We ran DFT (PBE) on trigonal ordered Cd0.5Hg0.5S [P3m1, trigonal] (-2% uniaxial strain along [0001]) and found that its volume is 26 Å³/atom.

We ran DFT-LDA on orthorhombic CuGaO2 [Cmc21, orthorhombic] (at 2.5 GPa) (remark: doubtful) and found that its electronic DOS in a window of about ±0.2 eV centered on the Fermi energy is 0.145 states/eV per atom.

When monoclinic GaPN2O [Cm, monoclinic] (-3% biaxial strain in the (001) plane) is calculated with DFT (PBEsol), the strain-induced change in total energy is 23.43 meV per atom and the mean in-plane normal stress in the tension-positive convention is -10.46 GPa.

Experimentally, unstrained SnSb (Fm-3m) has a volume of 28.79 Å³/atom (diffraction). We ran SCAN on rock-salt SnSb [Fm-3m] (+1% uniaxial strain along [001]) and found that its volume is 29 Å³/atom.